Computed values

Within PET-OMAD-S (machine-learned potential), the W-Nb compound WNb4 (space group C2/m) is found to have a volume of 17.1 Å³ per atom.

Within SevenNet-0 (machine-learned potential), the V-Pd-Zn-Cd compound V3Pd6ZnCd2 (space group Cmmm) (remark: doubtful: it relaxed to a cell whose proportions differ from the given one's by over 8%) is found to have a volume of 15.6 Å³ per atom.

Within HSEsol+SOC, vanadium tin antimonide (V6SnSb) (space group Pm-3) is found to have a volume of 14.3 Å³ per atom.

Within PBEsol, Rb6Te2SeS (space group P3) is found to have a volume of 39.8 Å³ per atom.

SbNbO4 (space group I4_1/a) was studied in r2SCAN, where its volume equals 12.7 Å³ per atom. When SbNbO4 (Pna21) is measured, the volume is 13.47 Å³/atom (diffraction).

the Lu-Sc-Zn-In compound LuScZnIn (space group I4/mmm) (+1.5% biaxial strain in the (110) plane) was studied in SG4, where its volume equals 21.3 Å³ per atom.

Within BEEF-vdW, Fe2O3 (space group R-3c) is found to have a volume of 8.9 Å³ per atom. In experiments on it, the volume is 10.06 Å³/atom (diffraction).

the V-Zn-Ga compound VZn2Ga (space group P4/mmm) was studied in HSE12s+SOC, where its volume equals 14.0 Å³ per atom.

HfNb3P4 (space group Pm-3m) was studied in r2SCAN+rVV10+SOC, where its volume equals 16.5 Å³ per atom.

Within r2SCAN, B2Al4P3As3 (space group P3m1) is found to have a volume of 18.7 Å³ per atom.

wurtzite GaAs (-1.5% biaxial strain in the (11-20) plane) was studied in GFN1-xTB (tight binding), where its volume equals 23.6 Å³ per atom. When unstrained GaAs (F-43m) is measured, the volume is 22.59 Å³/atom (diffraction).

Within r2SCAN+D3(BJ), Bi4As2Se3 (space group P-3m1) (-2% uniaxial strain along [1-100]) is found to have a volume of 27.7 Å³ per atom.